Simulation summary

With PET-OMat-S (machine-learned potential), we obtain for Ni8N (P42/mnm) (remark: without LO-TO splitting) a top optical phonon of 623 cm⁻¹.
Calculations on CO2-III (Cmce) ((010) biaxial strain, ε∥ = +2.25%, ε⊥ = 0) with r2SCAN+D3(BJ) (remark: without LO-TO splitting) yield a top optical phonon of 2388 cm⁻¹. Experimentally, CO2 (alpha-CO2 (cubic), Pa-3) has a highest zone-centre phonon of 2344 cm⁻¹ (film, 65 K, infrared transmission spectroscopy).
Calculations on Ca2PbI6 (P-31m) with PET-OMat-S+D3(BJ) (machine-learned potential) (remark: without LO-TO splitting) yield a top optical phonon of 189 cm⁻¹.
With PET-OMat-S (machine-learned potential), we obtain for NiPtBi2O8 (P2/m) (remark: without LO-TO splitting) a top optical phonon of 642 cm⁻¹.